DFT results

InBi (P-6m2), uniaxial strain ∥ [0001]: -1% by HSE06 → V/N 29.0 Å^3/atom; vs measured: unstrained InBi (P4/nmm): volume = 29.88 Å³/atom (diffraction)
Sc4P3Bi (Pm-3m) by PBEsol → V/N 20.2 Å^3/atom
MnNi5Cu2 (I4/mmm), under 8 GPa pressure by MACE-MPA-0 (machine-learned potential) → V/N 11.0 Å^3/atom
Ni5AlSe2 (I4/mmm), +2.25% biaxial strain in the (001) plane by r2SCAN+rVV10 → V/N 14.6 Å^3/atom
Cu5Co7 (P3m1) by r2SCAN → V/N 11.1 Å^3/atom
CsKNH5 (Cm) by SCAN → V/N 17.8 Å^3/atom
Zr3TaIn2C2 (P3m1) by SevenNet-l3i5 (machine-learned potential) → V/N 17.9 Å^3/atom
Pb4Se3Te (P2/c) by GFN1-xTB (tight binding) → V/N 27.0 Å^3/atom
Y3Ga2PbGe (Cm) by HSE06 → V/N 23.8 Å^3/atom
Sn4SSe3 (C2/m), uniaxial strain ∥ [001]: -0.8% by MS0 → V/N 26.3 Å^3/atom
ZrCoGe2 (P4/nmm) by SCAN+rVV10 → V/N 15.7 Å^3/atom
LaMnO3 (P4/mbm) by MACE-MPA-0 (machine-learned potential) → V/N 12.5 Å^3/atom; vs measured: LaMnO3 (Pnma): volume = 12.24 Å³/atom (diffraction)
CaPt6B2 (P6/mmm), at 3 GPa by r2SCAN+SOC → V/N 16.0 Å^3/atom
In3Ga2As3Sb2 (Imm2), uniaxial strain ∥ [010]: +1.5% by r2SCAN → V/N 28.9 Å^3/atom
Hf3ZrNi4Ga2Sb2 (C2), uniaxial strain ∥ [001]: -2.4% by HSE06 → V/N 17.4 Å^3/atom
Nb3WFe2 (P4/mmm) by MACE-MPA-0 (machine-learned potential) → V/N 15.5 Å^3/atom
InGa3PAs3 (P3m1) by r2SCAN → V/N 23.5 Å^3/atom
AuCd2SnBi (P3m1) by r2SCAN+rVV10 → V/N 26.1 Å^3/atom
ZrTiTa2N4 (Pmm2), (001) in-plane biaxial strain of +2% by SCAN → V/N 10.9 Å^3/atom
Hf2NbB6 (P6/mmm) by r2SCAN → V/N 9.6 Å^3/atom
Zr4Ir4Si3Ge (Pm) by HSE06 → V/N 16.1 Å^3/atom
Sr2CdH6 (P-3m1) by M06-SX → V/N 12.9 Å^3/atom
C4H4N8 (P2_1/c), under 2 GPa pressure by rVV10 → V/N 9.2 Å^3/atom; vs measured: C4H4N8 (P21/c) at ambient pressure: volume = 10.52 Å³/atom (293 K, diffraction)
Zr2Ru3PdSi2Ge (Amm2) by HSEsol → V/N 15.0 Å^3/atom
TiZnAl (P63/mmc), -2% uniaxial strain along [1-100] by LDA → V/N 14.5 Å^3/atom
Hf2CoNiSi2Ge2 (Pm), ordering with Pm symmetry, 75% of pairs unlike by PET-OMat-S (machine-learned potential) → V/N 15.1 Å^3/atom
TaMoAsSb (Imm2) by optPBE-vdW → V/N 19.3 Å^3/atom
MgCr5O8 (F-43m) by PBEsol → V/N 10.4 Å^3/atom
Hf7Mo (P4/mmm) by AM05 → V/N 20.8 Å^3/atom
Cu2InSn (Amm2) by r2SCAN → V/N 17.8 Å^3/atom
Al5P2AsSb2 (Cm) by PBEsol (remark: doubtful: it relaxed to a cell whose proportions differ from the given one's by over 8%) → V/N 24.1 Å^3/atom
C12H12N2Te2 (P-1) by rVV10 → V/N 11.3 Å^3/atom; vs measured: volume = 11.63 Å³/atom (93 K, diffraction)